Calculations on Al6 Ca1 La3 O18 Th2 (C2) with DFT-r2SCAN yield a calculated band gap of 0.00 eV.
Calculations on V2O5 (P4/nmm) with r²SCAN+U+rVV10 yield a volume of 12.4 Å³ per atom. In experiments on V2O5 (Pmmn), the volume is 12.91 Å³/atom (diffraction).
With DFT-r2SCAN, we obtain for Co34 Ga33 Hf3 (P4/m) (remark: the magnetic order is undecided) a net magnetic moment of 0.00 μB per atom.
With r²SCAN+rVV10, we obtain for NaMgB13C (Ima2) a net magnetic moment of 0.00 μB per atom.
With DFT-r2SCAN, we obtain for plumbic oxide (PbO2) (Pnnm) a density of 9.36 g/cm³, an energy above competing phases of -38 meV/atom and a cohesive energy of 3.76 eV/atom. As measured, PbO2 (P42/mnm) has a cohesive energy of 970.7 kJ/mol (standard enthalpy of atomisation at 298 K). As measured, PbO2 (plattnerite, P42/mnm) has a density of 9.375 g/cm³ (given as specific gravity).
Calculations on As2 In1 W17 (I-4m2) with DFT-r2SCAN yield a formation energy of 0.03 eV per atom.
Calculations on As2 Ge1 Te5 (Pnma) with DFT-PBEsol yield a net magnetic moment of 0.00 μB per atom.
Calculations on N-diniobium pentoxide(001) surface (C2/m) with DFT-r2SCAN yield an ionization potential of 6.34 eV. As measured, Nb2O5 (phase not stated) has an ionisation energy of 7.79 eV.
Calculations on Cr3 Mg1 N4 (Cmmm) with DFT-r2SCAN yield a density of 5.48 g/cm³, an energy above competing phases of 5 meV/atom, a cohesive energy of 4.78 eV/atom and a states at Fermi level of 0.33 per eV per atom.
Calculations on B1 Ca7 Mn8 O48 Te8 (P1) with r²SCAN+U (remark: the magnetic order is undecided) yield a net magnetic moment of 0.01 μB per atom.
With DFT-r2SCAN, we obtain for Ba3 O6 Sc2 (R-3c) a density of 5.60 g/cm³, an energy above competing phases of 10 meV/atom and a cohesive energy of 6.15 eV/atom.
Calculations on monoclinic SrBiO3 with G0W0@r²SCAN (with r²SCAN's spin-orbit coupling added) yield a calculated least direct gap by G0W0 with spin-orbit coupling of 2.04 eV and a calculated excess of the least direct gap over the band gap by G0W0 with spin-orbit coupling of 0.83 eV.